scheelite-type lead(II) tungstate (001) (space group I4₁/a, No. 88), 8.9 Å film by PBEsol → calculated smallest valence-to-conduction band gap at the same k-point 3.144 eV; vs experiment: bulk PbWO4 (I41/a): optical gap = 4.3 eV (exciton peak from polarized reflectivity)
RbNaTa₄O₁₂ (space group F-43m, No. 216) by PBEsol → enthalpy of formation -2.48 eV atom⁻¹